When CoRhRuTa (space group #47) is calculated with SevenNet-0 (machine-learned potential), the volume per atom is 14.0 A^3/atom.
We ran SevenNet-0 (machine-learned potential) on delafossite ScAgO2 (space group R-3m) and found that its volume per atom is 14.2 A^3/atom.
When tungsten sulfide selenide (space group #187) (superlattice with 2/2 periodicity) is calculated with GFN1-xTB (tight binding), the volume per atom is 17.9 A^3/atom.
When Ni6GaGe (space group P4/mmm) (1 + 1 superlattice) is calculated with CHGNet 0.3.0 (machine-learned potential), the volume per atom is 11.4 A^3/atom.
When WMoS2Te2 (space group #156) (superlattice with 2/2 periodicity) is calculated with PET-MAD-S 1.6+D3(BJ) (machine-learned potential), the volume per atom is 21.1 A^3/atom.
We ran DFT-PBE on Cs2TlInCl6 (space group R3m) (2 + 2 superlattice) and found that its volume per atom is 35.7 A^3/atom.
We ran PET-MAD-S 1.6 (machine-learned potential) on NbTaLi2O6 (space group #146) (superlattice with 2/2 periodicity) and found that its volume per atom is 10.5 A^3/atom.
We ran MACE-MPA-0 (machine-learned potential) on Pt2NiPdGe2Si2 (space group Pm) (2 + 2 superlattice) and found that its volume per atom is 15.1 A^3/atom.
We ran PET-OMat-S (machine-learned potential) on GaAlP2 (space group #156) (superlattice with 1/1 periodicity) and found that its volume per atom is 20.9 A^3/atom.
We ran DFT-r2SCAN on PdAuSn4Bi4 (space group C2) (1 + 1 superlattice) and found that its volume per atom is 27.1 A^3/atom.
When Ti2TaNbSi2Ge2 (space group Pmm2) (1 + 1 superlattice) is calculated with AM05, the volume per atom is 15.6 A^3/atom.
We ran DFT-PBE on Ga2In4Sb3As3 (space group #31) (superlattice with 2/2 periodicity) and found that its volume per atom is 30.9 A^3/atom.
We ran PET-OMat-S (machine-learned potential) on GaAlIn2N4 (space group #6) (superlattice with 1/1 periodicity) and found that its volume per atom is 13.4 A^3/atom.
When calcium dibromide (space group #225) is calculated with PW91, the volume per atom is 30.6 A^3/atom. Experimentally, CaBr2 (Pnnm) has a volume of 32.74 Å³/atom (diffraction).
When HfWO4 (space group #65) is calculated with PET-OMAD-S (machine-learned potential), the volume per atom is 11.8 A^3/atom.
We ran DFT-PBE on InAlGa2Sb4 (space group #25) (superlattice with 2/2 periodicity) and found that its volume per atom is 31.7 A^3/atom.
We ran DFT-PBEsol on HfSnO4 (space group P21/c) and found that its volume per atom is 12.4 A^3/atom.
We ran r²SCAN+rVV10 on lanthanum nickel dicarbide (space group #38) and found that its volume per atom is 13.8 A^3/atom.
When silver aluminum ditelluride (space group #156) is calculated with PET-MAD-S 1.6 (machine-learned potential), the volume per atom is 31.3 A^3/atom. Experiment gives AgAlTe2 (I-42d) a volume of 29.31 Å³/atom (diffraction).
When BaAl2Ga2 (space group I4/mmm) (1 + 1 superlattice) is calculated with DFT-PBEsol, the volume per atom is 22.5 A^3/atom.
When TiZrN2 (space group P-6m2) is calculated with MACE-MPA-0 (machine-learned potential), the volume per atom is 10.8 A^3/atom.
We ran rev-vdW-DF2 on Sn2Ge2SSe2Te (space group Pm) (2 + 2 superlattice) and found that its volume per atom is 26.4 A^3/atom.
We ran PET-OMat-S (machine-learned potential) on In2B2N2SbAs (space group #160) (superlattice with 1/1 periodicity) and found that its volume per atom is 16.5 A^3/atom.
When Pb2Sn2Se2TeS (space group #123) (superlattice with 1/1 periodicity) is calculated with PET-OMat-S (machine-learned potential), the volume per atom is 29.7 A^3/atom.
We ran DFT-PBEsol on Hg2PbGeO6 (space group R32) (2 + 2 superlattice) and found that its volume per atom is 12.4 A^3/atom.
When IrNi (space group #123) (superlattice with 1/1 periodicity) is calculated with DFT-PBE, the volume per atom is 12.8 A^3/atom.
We ran DFT-PBEsol on PdPtGeSi (space group #6) and found that its volume per atom is 15.4 A^3/atom.
We ran SevenNet-l3i5 (machine-learned potential) on Ta2LaCeS2 (space group #99) and found that its volume per atom is 24.0 A^3/atom.
When SnZrSe2S2 (space group #156) (superlattice with 2/2 periodicity) is calculated with DFT (LDA), the volume per atom is 23.1 A^3/atom.
When Al8SrBa (space group #123) (superlattice with 1/1 periodicity) is calculated with DFT-PBEsol, the volume per atom is 22.4 A^3/atom.
We ran DFT-PBEsol on SnPdCuAg (space group #6) and found that its volume per atom is 15.9 A^3/atom.
We ran DFT-r2SCAN on Hg2TeSe (space group #156) (superlattice with 1/1 periodicity) and found that its volume per atom is 32.7 A^3/atom.